Computed values

With r2SCAN+U, we obtain for Sr2YNi2GaO7 in Ima2 a mean atomic volume of 13.1 Å³ per atom.
Calculations on ScMgPd4Ga2 in P4/mmm with r2SCAN meta-GGA yield a mean atomic volume of 15.4 Å³ per atom.
Calculations on KCeTiO4 in P4/nmm with r2SCAN+U yield a mean atomic volume of 14.1 Å³ per atom.
With r2SCAN+U, we obtain for manganese orthostannate (Mn2SnO4) in Pbam a mean atomic volume of 11.5 Å³ per atom.
With r2SCAN+rVV10, we obtain for Cs5AsSe4F2 in Amm2 a mean atomic volume of 38.0 Å³ per atom.
With r2SCAN+rVV10, we obtain for MgPaBr6 in C2/m a mean atomic volume of 31.8 Å³ per atom.
With r2SCAN meta-GGA, we obtain for TiNiP2 in P4/nmm a mean atomic volume of 13.0 Å³ per atom.
Calculations on Pd3Pb in Pm-3m with r2SCAN meta-GGA yield a mean atomic volume of 16.9 Å³ per atom. Experimentally, it has a volume of 16.16 Å³/atom (diffraction).
With r2SCAN+U, we obtain for SrMn2O4 in Pmmn a mean atomic volume of 13.3 Å³ per atom.
Calculations on YZn3Ga2 in C2/m with r2SCAN meta-GGA yield a mean atomic volume of 17.6 Å³ per atom.
Calculations on RbZnTiCl6 in C2 with r2SCAN+U+rVV10 yield a mean atomic volume of 28.0 Å³ per atom.
Calculations on Ra2AcIrO6 in R-3 with r2SCAN meta-GGA yield a mean atomic volume of 16.9 Å³ per atom.